Simulation summary

Formula, Symmetry, System, Method, Result, experimental value
GaB2As3, P63mc, under biaxial strain of +1% in the (0001) plane, r²SCAN, average volume per atom 16.8 Å3/atom, -
sulfur(IV) oxide (SO2), Aea2, under an applied pressure of 2 GPa, HSE06+D3, unit-cell edge length a 5.803 Å; b-axis lattice constant 5.673 Å; cell parameter along the c axis 5.843 Å; calculated density 2.212 g cm⁻³; mean NN distance 1.423 Å; shortest S nearest-neighbour distance 1.423 Å, "SO2 (Aea2): a = 6.07, b = 5.94, c = 6.14 Å (143 K, diffraction, on the paper's own axes); SO2 (phase not stated) at ambient pressure: density = 1.928 g/cm³ (82 K)"